First-principles data

Crystal & Symmetry & Case & Method & Remark & Estimated energy of Ce³⁺'s lowest 4f-5d absorption [eV] \\
\hline
LaSiO3F & P-62c & - & r²SCAN+U ΔSCF, scaled to measurement & - & 4.53 \\
orthorhombic CaLu$_2$O$_4$ & Pnma, no. 62 & - & r²SCAN+U ΔSCF, scaled to measurement & - & 2.87 \\
monoclinic BaHCl$_3$ & P2$_1$/m, no. 11 & - & r²SCAN+U ΔSCF, scaled to measurement & - & 3.95 \\
Rb3GdBr6 & No. 5 & - & r²SCAN+U ΔSCF, scaled to measurement & - & 3.56 \\
langasite-type La$_3$Ga$_5$HfO$_{14}$ & - & - & r²SCAN+U ΔSCF, scaled to measurement & - & 3.59 \\
SrBrCl & F-43m & - & r²SCAN+U ΔSCF, scaled to measurement & - & 3.63 \\
tetragonal Ba$_4$Zr$_3$O$_{10}$ & I4/mmm, no. 139 & - & r²SCAN+U ΔSCF, scaled to measurement & - & 3.60 \\
rhombohedral Na$_3$GdI$_3$Br$_3$ & R3, no. 146 & - & r²SCAN+U ΔSCF, scaled to measurement & - & 3.31 \\
monoclinic calcium monoaluminate (CaAl$_2$O$_4$) & P2$_1$/m, no. 11 & - & r²SCAN+U ΔSCF, scaled to measurement & - & 3.23 \\
BaSiN2 & Cmce & - & r²SCAN+U ΔSCF, scaled to measurement & - & 3.11 \\
BaLaGaO4 & P212121 & - & r²SCAN+U ΔSCF, scaled to measurement & - & 3.25 \\
lithium strontium hexafluoroaluminate (LiSAF) & - & - & r²SCAN+U ΔSCF, scaled to measurement & - & 4.47 \\
Ba2TeBr2 & P-3m1 & - & r²SCAN+U ΔSCF, scaled to measurement & - & 3.17 \\
Lu2ZrO5 & C2/c & - & r²SCAN+U ΔSCF, scaled to measurement & - & 3.11 \\
BaGa2I6 & R3 & - & r²SCAN+U ΔSCF, scaled to measurement & - & 3.00 \\
orthorhombic BaLaGa$_3$O$_7$ & Cmm2, no. 35 & - & r²SCAN+U ΔSCF, scaled to measurement & - & 3.58 \\
Y2ZnS4 & Pnma & - & r²SCAN+U ΔSCF, scaled to measurement & - & 2.56 \\
BaCN2 & I4/mcm & - & r²SCAN+U ΔSCF, scaled to measurement & - & 2.70 \\
cubic Sr$_6$ZrO$_8$ & Fm-3m, no. 225 & - & r²SCAN+U ΔSCF, scaled to measurement & - & 2.65 \\
monoclinic Sr$_2$ZnO$_3$ & C2/c, no. 15 & - & PBEsol ΔSCF, scaled to measurement & - & 3.14 \\
monoclinic gadolinium orthosilicate (Gd$_2$SiO$_5$) & P2$_1$/c, no. 14 & - & PBEsol ΔSCF, scaled to measurement & - & 3.42 \\
orthorhombic Sr$_2$CaAlO$_4$F & Fmmm, no. 69 & - & r²SCAN+U ΔSCF, scaled to measurement & - & 3.33 \\
monoclinic Ba$_2$Cd$_2$(PO$_4$)$_2$(TeO$_3$) & P2$_1$/c, no. 14 & - & r²SCAN+U ΔSCF, scaled to measurement & in a strongly distorted host & 3.97 \\
Ba3ZnB5O10(PO4) & Pmn21 & - & r²SCAN+U ΔSCF, scaled to measurement & - & 4.01 \\
fresnoite (Ba$_2$TiSi$_2$O$_8$) & - & - & r²SCAN+U ΔSCF, scaled to measurement & - & 3.71 \\
K3GdBr3Cl3 & No. 146 & - & r²SCAN+U ΔSCF, scaled to measurement & - & 3.61 \\
trigonal Sr$_2$Y$_2$Hf$_2$O$_9$ & P-3c1, no. 165 & site: Sr & PBEsol ΔSCF, scaled to measurement & - & 2.84 \\
BaMgO2 & P3121 & - & r²SCAN+U ΔSCF, scaled to measurement & - & 3.53 \\
orthorhombic SrCdGeS$_4$ & Ama2, no. 40 & - & r²SCAN+U ΔSCF, scaled to measurement & - & 3.14 \\
monoclinic Ca$_4$Al$_2$Si$_2$O$_{11}$ & C2, no. 5 & - & r²SCAN+U ΔSCF, scaled to measurement & - & 3.92 \\
orthorhombic KBaPS$_4$ & Pnma, no. 62 & - & r²SCAN+U ΔSCF, scaled to measurement & - & 3.40 \\
Gd(SeO3)Cl & Pnma & - & PBEsol ΔSCF, scaled to measurement & - & 3.73 \\